{"compound": "Chevrel-phase PbMo6Se6S2", "method": "a Pourbaix diagram (r2SCAN, with tabulated energies of ions and oxides)", "share of its atoms other than O and H that dissolve or leave as gas at pH 0 and 0 V [%]": 20, "volume of the solids with oxygen that it turns into at pH 0 and 0 V, over its own": 0.0, "driving force to decompose in water at pH 0 and 0 V [eV per atom]": 0.24}
{"compound": "NiTeSe", "space_group": "P-3m1", "method": "a Pourbaix diagram (r2SCAN, with tabulated energies of ions and oxides)", "share of its atoms other than O and H that dissolve or leave as gas at pH 0 and 0 V [%]": 67, "volume of the solids with oxygen that it turns into at pH 0 and 0 V, over its own": 0.0, "driving force to decompose in water at pH 0 and 0 V [eV per atom]": 0.19}